DFT results

SevenNet-0 (machine-learned potential) run on PtLaSbO6 (P-31m, #162) finished: arithmetic mean of the Voigt and Reuss shear moduli = 36.20 GPa, VRH Young's modulus = 97.60 GPa, maximum phonon frequency at Γ (simulation cell) = 635.5 cm-1, energy relative to the ordered P312 structure = 22.18 meV/atom, ν_VRH = 0.348, aggregate compressional wave velocity VP = 4.699 km s⁻¹
PET-OMAD-S (machine-learned potential) run on Ga3BPAs2Sb (P1) finished: volume per atom = 21 Å3/atom
MS-PBEl run on intermetallic ScTa2Al4 (I4/mmm, #139), at the lattice parameters of ScTa2Ga4 finished: mean density of states in a window of roughly ±0.2 eV centred on EF = 0.372 states/eV per atom
AM05 run on SnGe (P63/mmc) finished: mean density of states in a window of roughly ±0.2 eV centred on EF = 0.541 states/eV per atom, mean Fermi velocity ⟨vF⟩ = 9.661 10⁵ m/s
GW (G0W0@HSE06) run on gold gallium tin selenide (AuGaSnSe4) (I-4, #82) finished: computed lowest direct bandgap = 1.579 eV
AM05 run on delta-Ni2Al3 finished: mean density of states in a window of roughly ±0.2 eV centred on EF = 0.259 states/eV per atom
rev-vdW-DF2 run on alpha-GeSe (Pnma, #62), at a pressure of 2 GPa finished: computed lowest direct bandgap = 0.745 eV; vs experiment: GeSe (orthorhombic layered, Pnma) at ambient pressure: smallest direct gap = 1.21 eV (300 K, photoreflectance)
HSE06+D3 run on tungsten sulfide (WS2) (P-6m2, #187), +1.5% isotropic strain within the (0001) plane finished: electron effective mass = 0.38 m₀
PBEsol run on ordered Ga0.5Al0.5As0.75Sb0.25 (P3m1, #156) finished: formation energy from the elements = -0.3 eV/atom
PBEsol run on calcium lanthanum copper silicide (CaLaCu2Si4) (Amm2, #38) finished: formation energy from the elements = -0.6 eV/atom
PBEsol+SOC run on UPTe (I4/mmm, #139) (remark: doubtful) finished: net spin moment = 0.3 μ_B/atom; vs experiment: saturation moment per atom = 0.4567 μB (5 K, spontaneous moment from easy-axis magnetisation)
rMS-RPBEl run on titanium chromium nitride (Ti3CrN4) (R-3m, #166) finished: computed VBM–CBM gap = 0.0 eV
PBEsol run on intermetallic Nb4Ru5Ag (C2/m, #12) finished: volume per atom = 15 Å3/atom
PBEsol run on cesium aluminum selenide (CsAlSe3) (Cc, #9) finished: hole effective mass mh* harmonically averaged over directions = 1.256 m₀
PBEsol run on Cd3Pb2S3Se2 (R3m, #160) finished: formation energy from the elements = -0.5 eV/atom
HSE06 run on intermetallic HfFe4Al8 (I4/mmm, #139) finished: net spin moment = 0.6 μ_B/atom
r2SCAN run on CdAgSeF (P4/nmm, #129), at the lattice parameters of AgPbSeF finished: mean density of states in a window of roughly ±0.2 eV centred on EF = 0.152 states/eV per atom
PBEsol+DMFT run on yttrium rhodium phosphide (YRhP) (I41md, #109) finished: largest local d moment surviving at long times in the paramagnet = 0.026 Bohr magnetons, max. instantaneous d moment = 1.160 Bohr magnetons, quasiparticle mass renormalisation = 1.038
HSE06 run on Mg2Pb2SSe3 (P3m1) finished: volume per atom = 31 Å3/atom
r2SCAN run on intermetallic Ta3Pd (Cmmm, #65), at a pressure of 12 GPa finished: volume per atom = 16 Å3/atom
r2SCAN run on Lu2La2SiGeO (Cmmm, #65) finished: mean density of states in a window of roughly ±0.4 eV centred on EF = 0.686 states/eV per atom, energy relative to the ordered I4mm structure = 0.241 meV/atom
MACE-MPA-0 (machine-learned potential) run on Cu3AlPt2TaTi (Pmm2, #25), -3% isotropic strain within the (001) plane finished: volume per atom = 14 Å3/atom
r2SCAN run on PtLa4SeS2 (P2/m, #10) finished: a-axis length = 7.404 Å, b lattice parameter = 4.176 Å, unit cell dimension c = 7.457 Å, ρ_calc = 6.848 g cm⁻³, mean nearest-neighbour (NN) spacing = 2.953 Å
rev-vdW-DF2 run on ZnHg3P8 (C2/m), +0.75% biaxial strain in the (100) plane (remark: doubtful: a label or description may not fit the structure that was computed) finished: mean density of states in a window of roughly ±0.4 eV centred on EF = 0.183 states/eV per atom